When ordered In0.25Al0.75N [Cm] is calculated with DFT-LDA, the volume per atom is 11.4 Å^3/atom.
We ran PET-OMat-S (machine-learned potential) on vacancy-ordered double perovskite cesium platinum iodide and found that its volume per atom is 45.3 Å^3/atom. Experimentally, Cs2PtI6 (Fm-3m) has a volume of 38.59 Å³/atom (diffraction).
When MnNa5O5 [C2/c] (ferromagnetic (001) planes stacked antiferromagnetically) is calculated with PBE+U, the volume per atom is 13.7 Å^3/atom.
We ran revPBE on N3Nb2Ta [C2/m] (at 5 gigapascals) and found that its volume per atom is 10.8 Å^3/atom.
We ran DFT-LDA on 1T-platinum ditelluride and found that its volume per atom is 23.5 Å^3/atom. In experiments on PtTe2 (P-3m1), the volume is 24.43 Å³/atom (diffraction).
When chromium nitride [I4/mmm] is calculated with MS2, the volume per atom is 8.9 Å^3/atom. As measured, CrN (Fm-3m) has a volume of 8.92 Å³/atom (diffraction).
When BSc3Sn [Pm-3m] is calculated with DFT-LDA, the volume per atom is 18.8 Å^3/atom. As measured, it has a volume of 19.10 Å³/atom (diffraction).
We ran DFT (PBEsol) on Si4Ge5C [R3m] and found that its volume per atom is 19.5 Å^3/atom.
We ran DFT (PBE) on F7Rb3Ti [P4/mbm] (-0.5% biaxial strain parallel to (001)) and found that its volume per atom is 18.8 Å^3/atom. When unstrained F7Rb3Ti (P4/mbm) is measured, the volume is 18.28 Å³/atom (diffraction).
When MgO6Zn5 [P-3m1] (-1% uniaxial deformation along [11-20]) is calculated with rigid-ion Morse (force field), the volume per atom is 9.1 Å^3/atom.
When MoN2V [R-3m] is calculated with DFT (PBEsol), the volume per atom is 9.2 Å^3/atom.
We ran r2SCAN meta-GGA on CrB-type RhTh and found that its volume per atom is 23.2 Å^3/atom.
We ran PBE+U on Rb2FeP2O7 [P-421m] and found that its volume per atom is 16.9 Å^3/atom.
When FeLa2O6Ti [P4/mmm] is calculated with MACE-MPA-0 (machine-learned potential), the volume per atom is 12.4 Å^3/atom.
When zinc-blende gallium arsenide [F-43m] (-1.5% uniaxial deformation along [111]) is calculated with bond-order (force field), the volume per atom is 22.5 Å^3/atom. In experiments on unstrained GaAs (F-43m), the volume is 22.59 Å³/atom (diffraction).
We ran SevenNet-l3i5 (machine-learned potential) on ordered Mg0.5Zn0.5Te [P-4m2] and found that its volume per atom is 32.1 Å^3/atom.
When NbWMo2Se8 [Pmm2] is calculated with PBE+D3(BJ), the volume per atom is 20.0 Å^3/atom.
When Ga2AlP3 [Cm] is calculated with AM05, the volume per atom is 20.6 Å^3/atom.
We ran DFT (PBE) on As2CaCdCo [I-4m2] and found that its volume per atom is 20.4 Å^3/atom.
We ran DFT-LDA on B2NP [R3m] and found that its volume per atom is 8.6 Å^3/atom.
We ran DFT-LDA on C2TaZr [R-3m] and found that its volume per atom is 11.6 Å^3/atom.
We ran SevenNet-l3i5+D3(BJ) (machine-learned potential) on Cd3MgTe6Zn2 [P3m1] and found that its volume per atom is 32.3 Å^3/atom.
We ran r²SCAN+D3(BJ) on rock-salt silver chloride [Fm-3m] and found that its volume per atom is 20.9 Å^3/atom. Experiment gives it a volume of 21.33 Å³/atom (diffraction).
We ran DFT (PBEsol) on nickel orthosilicate spinel (-1.2% biaxial strain parallel to (111)) and found that its volume per atom is 9.1 Å^3/atom. Experiment gives unstrained Ni2SiO4 (Fd-3m) a volume of 9.30 Å³/atom (296 K, diffraction).
We ran DFT (PBEsol) on AsNb4P5Ta2 [Imm2] (-0.75% biaxial strain parallel to (001)) and found that its volume per atom is 15.7 Å^3/atom.
We ran PET-OMat-S (machine-learned potential) on CuAu-I-type GaSb0.5As0.5 (-1.6% biaxial strain parallel to (100)) and found that its volume per atom is 26.3 Å^3/atom.
We ran SevenNet-0+D3(BJ) (machine-learned potential) on BrGaS [Pmmn] (-3.6% uniaxial deformation along [010]) and found that its volume per atom is 23.4 Å^3/atom.
We ran DFT (PBEsol) on CuAu-ordered In0.5Ga0.5Sb and found that its volume per atom is 31.3 Å^3/atom.
When PbSeSnTe [P4/mmm] (+1.5% uniaxial deformation along [001]) is calculated with r2SCAN meta-GGA, the volume per atom is 31.7 Å^3/atom.
We ran DFT (PBE) on ordered Hf0.5Ti0.5Ge [Amm2] (+3% biaxial strain parallel to (001)) and found that its volume per atom is 18.0 Å^3/atom.
When Mg2O3Zn [Pmmm] (at 4.5 gigapascals) is calculated with rigid-ion Morse (force field), the volume per atom is 9.1 Å^3/atom.
We ran PET-MAD-S 1.6+D3(BJ) (machine-learned potential) on Bi4SSeTe4 [C2/m] (at 2 GPa) and found that its volume per atom is 30.3 Å^3/atom.